Computed values

formula  symmetry  system  lab value  functional  remark  result
NbMoS2Se2  P3m1, trigonal  -  -  vdW-DF-cx  -  density of states within about 0.2 eV of the Fermi level 0.471 states/eV per atom
PbNbO3  Pm-3m, cubic  -  -  DFT-PBE  -  density of states within about 0.2 eV of the Fermi level 0.380 states/eV per atom
ScIn2Al3N6  P31m, trigonal  -  -  DFT (LDA)  -  computed band gap 2.22 eV
rock-salt scandium nitride  Fm-3m, cubic  -3% biaxial strain parallel to (001)  ScN (Fm-3m): highest zone-centre phonon = 340.7 cm⁻¹ (film, spectroscopic ellipsometry)  DFT (LDA)  without LO-TO splitting  top optical phonon 415 cm-1
WSeTe  P6_3mc, hexagonal  -  -  r2SCAN+rVV10  -  volume 23.1 Å³/atom
CoCrS2Br2  -  sheet  -  DFT-PBEsol  -  energy of formation -0.64 eV/atom
Fe3Si  Pm-3m  -  Fe3Si (DO3 ordered, Fm-3m): ordered moment = 1.35 μB (for Fe, polarized neutron diffraction)  DFT-PBE  -  density of states within about 0.2 eV of the Fermi level 0.745 states/eV per atom; mean Fermi velocity 2.395 10⁵ m/s; spin polarisation near the Fermi level -63.67 %; largest spin moment on one atom 2.114 μB
AuO2F6  P-1, triclinic  external pressure of 4 GPa  -  DFT (LDA)  -  density of states within about 0.2 eV of the Fermi level 0.810 states/eV per atom
Bi6TeSe5  P3m1  +2% biaxial strain in the (0001) plane, other dimensions held  -  PET-OMat-S+D3(BJ) (machine-learned potential)  -  energy relative to the unstrained cell 6.214 meV/atom; mean in-plane stress, positive in tension 1.644 GPa
Si2GeO6  C2  +1.6% biaxial strain in the (010) plane  -  MACE-MPA-0 (machine-learned potential)  -  lowest optical phonon at the zone centre (negative if imaginary) 105.9 cm⁻¹
Mg2Zn2S3Se  P3m1, trigonal  -  -  BLYP+D3  -  volume 22.3 Å³/atom
InAlO3  R3m, rhombohedral  biaxially strained by -2.25% in the (10-10) plane, cell otherwise fixed  -  MACE-MPA-0 (machine-learned potential)  -  energy relative to the unstrained cell 15.12 meV/atom; mean in-plane stress, positive in tension -10.19 GPa